DFT results

SCAN+rVV10 predicts that wolframite-type NiMoO4 (space group P2/c) (remark: not the ground state) has a largest spin moment on one atom of 1.671 μB. When NiMoO4 (C2/m) is measured, the ordered moment is 1.62 μB (for Ni, 1.5 K, neutron powder diffraction).

optB88-vdW+U predicts that tetragonal Cu₂SiO₄ (space group I4̄2d) has a largest spin moment on one atom of 0.775 μB.

DFT-r2SCAN gives CaFeOSe (space group P21) (remark: doubtful: differences from other cells or methods may come from unequal k-meshes, smearings or other settings) a largest spin moment on one atom of 3.164 μB. Measurements on CaFeOSe (Cmc21) find an ordered moment of 3.52 μB (for Fe, 5 K, powder neutron diffraction).

rVV10 gives monoclinic CuAuF₄ (copper gold fluoride) (space group C2/m) (remark: doubtful: two programs disagree under rVV10) a largest spin moment on one atom of 0.544 μB and an energy of mixing from AuF2 and CuF2 in the Cmce structure of -0.672 meV/atom.